{"compound": "NbTa₃C₂Se₄", "space_group": "Cm, monoclinic", "method": "r²SCAN+D3(BJ)", "E_f [eV atom⁻¹]": -0.93}
{"compound": "Zn₂Hg₃Te₅", "space_group": "R3m, rhombohedral", "method": "PET-MAD-S 1.6 (machine-learned potential)", "bulk elastic modulus [GPa]": 42}
{"compound": "Au₂SrSi₂", "space_group": "I4/mmm, tetragonal", "method": "r²SCAN", "out-of-plane (c-axis) ρλ product [10⁻¹⁶ Ω m²]": 12.18}
{"compound": "rock-salt MgO", "system": "+1% strain applied along the [001] axis", "method": "r²SCAN", "elastic strain energy [meV atom⁻¹]": 0.697, "uniaxial stress (+ tensile, − compressive) [GPa]": 2.600}
{"compound": "Zn2Ga2O5", "space_group": "R3m", "method": "MACE-MPA-0+D3(BJ) (machine-learned potential)", "atomic volume [Å3/atom]": 11.2}
{"compound": "IrNbTa₂", "space_group": "Ama2, orthorhombic", "method": "DFT-LDA", "E_f [eV atom⁻¹]": -0.47}
{"compound": "RuCuIn", "space_group": "P4/nmm", "method": "DFT-LDA", "calculated band gap [eV]": 0.00}
{"compound": "Tl2PBi", "space_group": "I-42d", "system": "on the lattice of In2PBi", "method": "r²SCAN", "N(E) within ~0.2 eV of E_F [states/eV per atom]": 0.062}
{"compound": "Pd₂V", "space_group": "Immm, orthorhombic", "method": "r²SCAN", "ρ(300 K) [μΩ cm]": 16.1}
{"compound": "PbBrI", "space_group": "R3̄m, rhombohedral", "method": "DFT-LDA", "atomic volume [Å3/atom]": 35.7}
{"compound": "TiP-type ZrAs", "space_group": "P6₃/mmc, hexagonal", "system": "pressure: 10 GPa", "observed": "ZrAs (P63/mmc) at ambient pressure: volume 20.16 Å³/atom (diffraction)", "method": "SCAN", "atomic volume [Å3/atom]": 18.9}
{"compound": "Cs3Au2Br", "space_group": "Immm", "method": "vdW-DF3-opt2", "atomic volume [Å3/atom]": 46.4}
{"compound": "GaNbTiHf", "space_group": "P4mm, tetragonal", "method": "HSE", "N(E) within ~0.2 eV of E_F [states/eV per atom]": 0.801, "mean carrier speed at the Fermi energy [10⁵ m/s]": 4.021, "G_H [GPa]": 38.45, "VRH Young's modulus [GPa]": 104.6, "elastic stiffness constant C11 [GPa]": 152.7, "elastic stiffness constant C12 [GPa]": 137.6}
{"compound": "VSnTa₂S₈", "space_group": "Pmm2, orthorhombic", "method": "HSE06+D3(BJ)", "calculated band gap [eV]": 0.00}
{"compound": "Zn₄Cd₂Se₃Te₃", "space_group": "P3m1, trigonal", "method": "Stillinger-Weber (force field)", "elastic stiffness constant C44 [GPa]": 22.68, "Poisson's ratio (Hill)": 0.311, "v_L (polycrystal) [km/s]": 4.046, "polycrystalline transverse sound velocity [km/s]": 2.117, "Debye temperature derived from elastic moduli [K]": 234.9}
{"compound": "SnGaRh₆Ca₂Ge₂", "space_group": "P6̄m2, hexagonal", "method": "GGA-PBEsol", "E_f [eV atom⁻¹]": -0.64}
{"compound": "Al₄ZnSb₄S", "space_group": "R3m, rhombohedral", "system": "+3.38% shear deformation between [0001] and [11̄00]", "method": "HISS", "calculated lowest direct bandgap [eV]": 1.366, "elastic strain energy [meV atom⁻¹]": 2.837, "tangential stress [GPa]": 0.969}
{"compound": "MnCN₂", "space_group": "R3̄m, rhombohedral", "method": "PET-OMat-S (machine-learned potential)", "atomic volume [Å3/atom]": 11.7}
{"compound": "Na2CdZn3AlGaO8", "space_group": "P1", "method": "MACE-MPA-0 (machine-learned potential)", "remark": "without LO-TO splitting", "highest Γ-point phonon frequency [1/cm]": 684}
{"compound": "BeRbCl₃", "space_group": "Cmc2₁, orthorhombic", "system": "+2.4% strain applied along the [001] axis", "method": "GGA-PBEsol", "static ε_r": 5.9}
{"compound": "CdO", "space_group": "R3m, rhombohedral", "observed": "CdO (Fm-3m): optical gap 2.3 eV (undoped)", "method": "HSE", "calculated band gap [eV]": 1.06}
{"compound": "TeO2", "space_group": "Fdd2", "system": "-1% uniaxial strain along [010]", "observed": "unstrained TeO2 (P41212): volume 14.66 Å³/atom (diffraction)", "method": "HSE", "atomic volume [Å3/atom]": 16.2}
{"compound": "Pb2Sn2HgS5", "space_group": "Cm", "method": "r²SCAN+rVV10", "E_f [eV atom⁻¹]": -0.54}
{"compound": "Zn₃Cd₃Se₂Te₄", "space_group": "Cm, monoclinic", "method": "r²SCAN", "atomic volume [Å3/atom]": 29.7}
{"compound": "TiBC", "space_group": "P6₃/mmc, hexagonal", "method": "r²SCAN", "phonon-limited in-plane resistivity ρ_ab at 300 K [μΩ cm]": 25.43, "phonon contribution to the c-axis resistivity at 300 K [μΩ cm]": 26.03, "electron-phonon coupling constant λ": 1.224, "electron MFP at 300 K [nm]": 2.802}
{"compound": "Al₂CO", "space_group": "I4̄2d, tetragonal", "method": "PET-OMAD-S (machine-learned potential)", "remark": "without LO-TO splitting", "highest Γ-point phonon frequency [1/cm]": 795}
{"compound": "TlHgAs₃O₆", "space_group": "R3, rhombohedral", "method": "GGA-PBEsol", "Debye temperature derived from elastic moduli [K]": 170.3}
{"compound": "Ga₅As₄Sb", "space_group": "R3m, rhombohedral", "method": "SevenNet-0 (machine-learned potential)", "bulk elastic modulus [GPa]": 52}
{"compound": "WTiGe", "space_group": "P6̄2m, hexagonal", "method": "PET-OMAD-S (machine-learned potential)", "G_H [GPa]": 73.92, "VRH Young's modulus [GPa]": 196.4, "elastic stiffness constant C11 [GPa]": 308.6, "elastic stiffness constant C12 [GPa]": 163.7, "elastic stiffness constant C13 [GPa]": 142.8, "elastic stiffness constant C33 [GPa]": 231.3}
{"compound": "AlCo₂Si₂", "space_group": "P3̄m1, trigonal", "method": "AM05", "N(E) within ~0.2 eV of E_F [states/eV per atom]": 0.292}
{"compound": "rhombohedral perovskite GaLaO₃", "system": "(0001) biaxial strain, ε = +2.4%", "observed": "unstrained GaLaO3 (Pnma): static permittivity 25 (single crystal)", "method": "r²SCAN", "static ε_r": 33.8}
{"compound": "AgCo₂Y", "space_group": "P4/mmm, tetragonal", "method": "r²SCAN", "remark": "doubtful: it relaxed to a cell whose proportions differ from the given one's by over 8%", "atomic volume [Å3/atom]": 16.7}